We ran vdW-DF-cx on rock-salt sodium iodide (remark: without LO-TO splitting) and found that its highest Γ-point phonon frequency is 122 cm^-1. As measured, NaI (Fm-3m) has a highest zone-centre phonon of 115 cm⁻¹ (film, far-infrared transmission).
When lithium iodide (LiI) in Fm3̄m, #225 is calculated with HSE06+D3, the lattice parameter a is 5.813 Å. Experiment gives it a = 6.026 Å (α, NaCl type, 298 K).
We ran rVV10 on ruthenium (Ru) and found that its bulk modulus K is 296 GPa. In the lab, it shows a bulk modulus of 320.8 GPa (298 K, isothermal).
We ran PET-OMATPES (a learned potential that was trained on r²SCAN), at its own relaxed structure and not DFT's on antifluorite sodium sulphide and found that its formation energy per atom is -1.28 eV/atom. Experimentally, it has a formation enthalpy of -365 kJ/mol (298 K, thermochemical tables).
When HfAu₂ in I4/mmm, #139 is calculated with r²SCAN+D4, the lattice parameter a is 3.542 Å and the cell length c is 8.706 Å. Experimentally, HfAu2 (I4/mmm) has a = 3.527, c = 8.663 Å (MoSi2 type).
When Ca₄Al₆WO₁₆ in I4̄3m, #217 is calculated with r²SCAN+rVV10, the bulk modulus K is 90 GPa. In experiments on Ca4Al6WO16 (sodalite type), the bulk modulus is 59 GPa.
We ran PBE+D3 on permingeatite (Cu₃SbSe₄) and found that its formation energy per atom is -0.11 eV/atom. Measurements on it find a formation enthalpy of -178 kJ/mol (at 298 K, by electromotive force measurements).
When cobalt phosphorus trisulfide (CoPS₃) in C2/m, #12 is calculated with BLYP (remark: it relaxed far from the starting structure; in its own antiferromagnetic order), the net spin moment is 0.00 μ_B/atom.